When CrRu3 (space group Pm-3m) is calculated with r2SCAN, the density of states within about 0.4 eV of the Fermi level is 1.088 states/eV per atom. We ran PET-OMat-S (machine-learned potential) on In2GaP2Bi (space group Cm) and found that its shear modulus (Hill average) is 22.41 GPa, its Young's modulus (Hill average) is 58.20 GPa, its Poisson's ratio (Hill average) is 0.299, its longitudinal speed of sound in a polycrystal is 3.736 km/s, its transverse speed of sound in a polycrystal is 2.001 km/s and its elastic Debye temperature is 218.6 K. We ran LDA (VWN)+SOC on Lu3Zr2N4 (space group P-3m1) (on the lattice of Y3Zr2N4) and found that its density of states within about 0.2 eV of the Fermi level is 0.412 states/eV per atom. We ran HSE06+D3(BJ) on Y2SeO5 (space group Aem2) (with the lattice vectors of Bi2SeO5) and found that its computed band gap is 5.51 eV. We ran HSE06 on Lu2InSn3O6 (space group C2/m) and found that its volume is 16.4 Å³/atom. When TaGa2Al (space group I4/mmm) is calculated with r2SCAN, the energy of formation is -0.23 eV/atom. We ran HSE06 on CdY2Ag (space group P4/mmm) (with the lattice vectors of MgY2Ag) (remark: without LO-TO splitting) and found that its top optical phonon is 144 cm-1. In the lab, Ga0.25Al0.75N (alloy, wurtzite, P63mc) shows a band gap of 5.25 eV (film, 300 K, deep-UV photoluminescence). We ran HSE06 on ordered Ga0.25Al0.75N (space group P-43m) and found that its computed band gap is 4.66 eV. We ran PET-OMAD-S (machine-learned potential) on CaCd2Zn2S5 (space group R3m) and found that its energy of formation is -0.90 eV/atom. When BaSiTe3 (space group P-1) is calculated with r2SCAN, the mean electron mass is 0.81 m_e. When Cu2AsTe (space group P-6m2) is calculated with MACE-MPA-0 (machine-learned potential) (remark: without LO-TO splitting), the top optical phonon is 186 cm-1. When K2MgZrS4 (space group P2/m) is calculated with HSE06, the computed smallest direct gap is 2.135 eV. When Pd5Sn7 (space group I4mm) (under uniaxial strain of -3% in the [100] direction) is calculated with PBEsol, the lowest optical phonon at the zone centre (negative if imaginary) is 54.98 cm⁻¹. When Cu2InGaSe4 (space group I-4) is calculated with r2SCAN, the lattice constant a is 5.702 Å, the lattice constant c is 11.40 Å, the density is 5.622 g/cm³, the mean distance to the nearest neighbour is 2.441 Å, the shortest distance from Ga to its first shell of neighbours is 2.440 Å and the longest distance from Ga to its first shell of neighbours is 2.440 Å. When BaCaScTaO6 (space group F-43m) is calculated with LDA, the volume is 13.0 Å³/atom. We ran revTPSS on Ni6Cu2C (space group Fm-3m) (on the lattice of Ni6Zn2C) and found that its computed band gap is 0.00 eV. We ran r2SCAN on Zr3MnO (space group Pm-3m) (-3% uniaxial strain along [110]) and found that its density is 6.569 g/cm³, its mean distance to the nearest neighbour is 2.381 Å, its shortest distance from O to its first shell of neighbours is 2.202 Å, its longest distance from O to its first shell of neighbours is 2.247 Å and its mean transverse strain is 1.005 %. We ran PBEsol on VMoSi4 (space group C2/m) and found that its longitudinal speed of sound in a polycrystal is 8.651 km/s, its transverse speed of sound in a polycrystal is 5.378 km/s and its elastic Debye temperature is 752.5 K. We ran r2SCAN on Y3AsBi2 (space group P-3m1) and found that its volume is 29.1 Å³/atom. We ran r2SCAN on BaSr3Ni4Si4 (space group I4mm) (at 3 GPa) and found that its lattice constant a is 5.758 Å, its lattice constant c is 15.00 Å, its density is 4.990 g/cm³, its mean distance to the nearest neighbour is 2.585 Å, its shortest distance from Ba to its first shell of neighbours is 3.238 Å and its longest distance from Ba to its first shell of neighbours is 3.870 Å. We ran LDA on MgSnN2 (space group P3m1) and found that its bulk modulus is 131 GPa. When MoCu2 (space group I4/mmm) is calculated with PBEsol, the density of states within about 0.2 eV of the Fermi level is 0.617 states/eV per atom, the mean Fermi velocity is 5.402 10⁵ m/s, the shear modulus (Hill average) is 72.48 GPa, the Young's modulus (Hill average) is 194.5 GPa, the elastic constant C11 is 304.8 GPa and the elastic constant C12 is 143.6 GPa. When FrPdH (space group Cmcm) is calculated with BEEF-vdW (remark: without LO-TO splitting), the top optical phonon is 1405 cm-1. When PdPtAgGa (space group I4/mmm) (-2% biaxial strain parallel to (001)) is calculated with HSE06, the volume is 15.2 Å³/atom. We ran r2SCAN on K2SiAs2 (space group Ibam) and found that its volume is 29.6 Å³/atom. When Ag2CuSbSe4 (space group I-42m) is calculated with PBEsol+D3(BJ) (remark: doubtful: it includes the strain energy of another functional's geometry), the energy of formation is 0.03 eV/atom. When W2TiAl (space group P42/mmc) is calculated with PBEsol, the lowest optical phonon at the zone centre (negative if imaginary) is 74.23 cm⁻¹, the resistivity from phonons at 300 K (in the basal plane) is 104.1 μΩ cm, the resistivity from phonons at 300 K (along c) is 39.65 μΩ cm, the electron-phonon coupling constant λ is 0.898 and the electrons' mean free path at 300 K is 1.803 nm. When Ti2MoPt (space group P4/mmm) is calculated with mBEEF, the computed band gap is 0.00 eV. We ran HSE06 on ordered MgSe0.5Te0.5 (space group P4/mmm) (remark: doubtful: it includes the strain energy of another functional's geometry) and found that its energy of formation is -1.13 eV/atom. When NbAu2 (space group P6/mmm) (pressure: 8 GPa) is calculated with r2SCAN, the lowest optical phonon at the zone centre (negative if imaginary) is 59.29 cm⁻¹. When Y2Au2Te (space group P-6m2) is calculated with PBEsol, the bulk modulus is 76 GPa. As measured, BiNbO4 (P-1) has a band gap of 3.36 eV (powder, diffuse reflectance). We ran HSE06 on BiNbO4 (space group Cmc21) and found that its computed smallest direct gap is 3.926 eV.